double perovskite Cs2AgGaBr6, (111) surface plane / r2SCAN+rVV10 / surface energy: 0.3 J/m2
Sc5As3Te2 (space group R-3m) / r2SCAN / shear modulus: 55 GPa / Young's modulus: 135 GPa
NiPtS2Cl2 (space group P-3m1), temperature: 300 / Boltzmann equation in r2SCAN+rVV10 / mean width of the phonons, as a share of their frequency, in r2SCAN with dispersion forces at 300 K: 0.8 % / share of the lattice thermal conductivity that is tunnelling between modes at 300 K by the Boltzmann equation in r2SCAN: 0.31 %
PF3 (space group Pnma) / HSEsol / formation energy: -2.5 eV/atom
Sc2S3 (space group Fddd), carriers: electrons, per-atom: 0.1 / r2SCAN / superconducting temperature with 0.1 electrons per atom in r2SCAN: 0.0 K / superconducting temperature by anisotropic theory with 0.1 electrons per atom in r2SCAN: 0.0 K / electron-phonon coupling λ with 0.1 electrons per atom in r2SCAN: 0.23 / logarithmic mean energy of the phonons that couple with 0.1 electrons per atom in r2SCAN: 25.2 meV
MoB (space group P21/m), spin-orbit: if heavy / isotropic Eliashberg theory in r2SCAN / superconducting temperature by isotropic Eliashberg theory: 13.4 K
ReIrB (space group P63mc) / Meep, on r2SCAN / contrast of the mask's dense lines: 94.1 % / mask's difference in best focus between two pitches: 7.8 nm
TiMo2C3 (space group P-6m2) / r2SCAN / density: 7.51 g/cm³ / energy above competing phases: 11 meV/atom / cohesive energy: 6.94 eV/atom / states at Fermi level: 0.16 per eV per atom
Re5Al3 (space group P4/nmm) / r2SCAN / density: 14.83 g/cm³ / energy above competing phases: 7 meV/atom / cohesive energy: 6.37 eV/atom / states at Fermi level: 0.39 per eV per atom
HgBe4Te5 (space group I-4) / HSEsol, of the electrons alone, at long wavelengths / birefringence: 0.014 / refractive index: 2.763
SrSi2 (space group P42/mmc) / r2SCAN / formation energy: -0.4 eV/atom [expt.: SrSi2 (I41/amd): formation enthalpy -120.9 kJ/mol (298 K, Knudsen effusion mass spectrometry and weight loss)]
chalcopyrite ZnSnAs2 (space group I-42d) / HSE06+D3 / calculated least direct gap: 0.91 eV / calculated band gap with spin-orbit coupling: 0.79 eV / density: 5.68 g/cm³ / energy above competing phases: -68 meV/atom [expt.: band gap 0.7 eV, density 5.53 g/cm³ (chalcopyrite, pycnometric)]
LiCd3 (space group Pm-3m) / r2SCAN / ratio of the second-greatest to the greatest of the three principal plasma energies: 1 / share of sunlight that a flat surface absorbs: 12 % / transmittance of daylight through a film 10 nm thick: 24 % / plasmonic quality −ε1/ε2 at 633 nm: 2.49 / reflectance at 633 nm: 86 % / contrast of the reflectance between polarisations at 633 nm: 0 points
half-Heusler ScNiSb, temperature: 300, bands: hse06, carriers: holes, doping: 19 / AMSET without the carriers' screening of phonons (r2SCAN's bands fitted to HSE06's, with spin-orbit coupling) / Seebeck coefficient with 10¹⁹ holes per cm³ at 300 K by AMSET: 254 μV/K / peak power factor with holes at 300 K by AMSET: 27.8 μW/(cm K²) / peak power factor with holes at 300 K by AMSET along the best axis: 27.8 μW/(cm K²) / ratio of the best axis's peak power factor with holes at 300 K by AMSET to the worst axis's at that doping: 1.0 / peak figure of merit with holes at 300 K for an assumed lattice: 0.54
Ba2La2Nd2Mg3HfTa2O18 (space group P21/c) / HSE06 (remark: 4f levels left out) / calculated band gap: 5.8 eV
Sc20Zr7N26 (space group R3m) / r2SCAN / formation energy: -2.1 eV/atom
Ti3W2Zn (space group P4/mmm) / r2SCAN / volume: 16 Å³/atom
Zn2MnO3 (space group Cmc21), temperature: 300 / Boltzmann equation in r2SCAN (remark: without scattering by spins) / mean lattice thermal conductivity in r2SCAN at 300 K: 18.3 W/(m K) / lattice thermal conductivity in its worst direction at 300 K by the Boltzmann equation in r2SCAN: 16.72 W/(m K) / ratio of the best direction's lattice thermal conductivity to the worst's at 300 K by the Boltzmann equation in r2SCAN: 1.28
Ti4VC5 (space group I4/m), spin-orbit: if heavy / anisotropic Eliashberg theory in r2SCAN / superconducting temperature by anisotropic Eliashberg theory in r2SCAN, with any correction for spin-orbit coupling: 1.6 K
Re2Os (space group P63/mmc), (20-21) surface plane / r2SCAN+rVV10 / surface energy: 3.6 J/m2
ZnAlAsSe (space group Pmm2), temperature: 300, grain: 20 / Boltzmann equation in PET-MAD, on a structure that the potential relaxed and DFT didn't / mean lattice thermal conductivity at 300 K by the Boltzmann equation in a learned potential: 17.89 W/(m K) / lattice thermal conductivity in its best direction at 300 K by the Boltzmann equation in a learned potential: 21.53 W/(m K) / lattice thermal conductivity in its worst direction at 300 K by the Boltzmann equation in a learned potential: 14.66 W/(m K) / ratio of the best direction's lattice thermal conductivity to the worst's at 300 K by the Boltzmann equation in a learned potential: 1.47 / mean lattice thermal conductivity with one isotope of each element at 300 K by the Boltzmann equation in a learned potential: 18.38 W/(m K) / mean width of the phonons, as a share of their frequency, at 300 K by the Boltzmann equation in a learned potential: 1.01 %
Ga2Al2Sb3As (space group C2), (11-1) surface plane / r2SCAN / surface energy: 0.6 J/m2
TaFeCo4 (space group P4/mmm) / r2SCAN (remark: the magnetic order is undecided) / largest atomic moment: 3.03 μB / magnetisation: 1.57 T / size of the spin polarisation at Fermi level: 30 % / lead of parallel spins over the best other order: 1.7 meV per magnetic atom
Li3Lu3Te2O12 (space group Ia-3d), (110) surface / r2SCAN / surface energy: 1.3 J/m2